| Compound | Space group | System | Theory | Result | experiment |
|---|---|---|---|---|---|
| Ti2GaAl3 | Cmmm | - | DFT-r2SCAN | mean interband ε2 from 800 to 2500 nm 35 | - |
| C6H8Cl2N4S2 | No. 14 | - | r²SCAN+rVV10 | volume 11.4 Å³/atom | volume 12.05 Å³/atom (298 K, diffraction) |
| NaNpF4 | I41/amd | - | DFT-HSE06 | calculated least direct gap 3.50 eV | - |
| MnFe5 | Amm2 | - | DFT-r2SCAN | density 7.34 g/cm³ | - |
| LuGaSe2 | R-3m | - | r²SCAN+rVV10 | mean Bader basin volume (Lu) 14.6 Å³; mean Bader basin volume (Ga) 22.0 Å³; mean Bader basin volume (Se) 31.7 Å³ | - |
| AgAuSe | P21 | - | r²SCAN+rVV10 | permittivity at 633 nm (ε1) 11; permittivity at 633 nm (ε2) 6.6 | - |
| GdYI6 | No. 5 | - | r²SCAN+rVV10 | electron density of states mass 28 m_e; effective density of conduction states at 300 K 3.8e+21 per cm³; distance to the next conduction band of its spin 0.02 eV; distance to the conduction bottom of the other spin 0.30 eV; hole mass 1.2 m_e; hole mass within layers 2.5 m_e | - |
| InZrSe2 | No. 12 | - | r²SCAN+rVV10 | electrons per atom (filled shells, In 5s) 1.6; band centre from the Fermi level (filled shells, In 5s) -4.34 eV; electrons per atom (filled shells, In 5p) 1.3; electrons per atom (filled shells, Zr 4d) 2.8; electrons per atom (filled shells, Se 4p) 4.5; band centre from the Fermi level (filled shells, Se 4p) -3.72 eV | - |
| NaLi2NpO4 | I-4m2 | 237Np Mössbauer spectrum | DFT-r2SCAN | isomer shift against NpAl2 (Np) -35 mm/s | - |
| Na4Pa3NpN8 | No. 166 | - | DFT-r2SCAN | nearest neighbours (Np–N) 2.28 Å; nearest neighbours (Pa–N) 2.30 Å; nearest neighbours (Na–N) 2.71 Å | - |
| Ag3In2(AsO4)3 | No. 15 | - | DFT-r2SCAN | mean Bader charge (Ag) 0.73 e; mean Bader charge (In) 2.06 e; mean Bader charge (As) 2.81 e; mean Bader charge (O) -1.23 e | - |
| Cs4ScNp3S8 | R-3m | - | r²SCAN+rVV10 | electrons per atom (filled shells, S 3p) 4.8; band centre from the valence band top (filled shells, S 3p) -3.34 eV | - |